DFT results

Measurements on unstrained AgCrSe2 (R3m) find a volume of 20.74 Å³/atom (300 K, diffraction).
Task: estimate the GGA-PBE result for rhombohedral silver chromium diselenide (AgCrSe₂) (space group R3m) (under biaxial strain of +3% in the (112̄0) plane).
Answer: volume 22.1 Å³ per atom

Task: estimate the DFT-LDA result for trigonal Bi₂SbS₃ (space group P3̄m1).
Answer: lattice constant a 4.382 Å, lattice constant c 8.302 Å, density 7.649 g/cm³, mean distance to the nearest neighbour 2.874 Å, shortest distance from Sb to its first shell of neighbours 2.857 Å and longest distance from Sb to its first shell of neighbours 2.857 Å

Task: estimate the PBE+D3(BJ) result for AlB2P3 (space group P3m1).
Answer: density of states within about 0.4 eV of the Fermi level 0.303 states/eV per atom

Task: estimate the LAK result for Mg3CdZn2O6 (space group Cm) (-1% biaxial strain in the (001) plane).
Answer: computed band gap 1.99 eV